First-principles data

BaAs2 in P21/m, on the lattice of CaAs2
functional: PBEsol
remark: doubtful: a control may not isolate what it is meant to, or may not be quite as described
average DOS within approximately ±0.2 eV of the Fermi level: 0.183 states/eV per atom

V3B4 in Immm
functional: HSE06
volume per atom: 8.3 Å³ per atom
experiment: volume = 8.52 Å³/atom (diffraction)

Cd2SeTe in Pmm2
functional: PET-OMAD-S (machine-learned potential)
isotropic average of the lattice thermal conductivity tensor at 300 K: 3.609 W/(m·K)
average κL at 300 K (isotopically pure): 3.663 W/(m·K)

ordered Mg0.5Zn0.5O in P-4m2, +2% axial strain in the [001] direction
functional: HSE06
calculated minimum direct band gap: 3.650 eV
experiment: Mg0.5Zn0.5O (alloy, P63mc): band gap = 4.5 eV (film)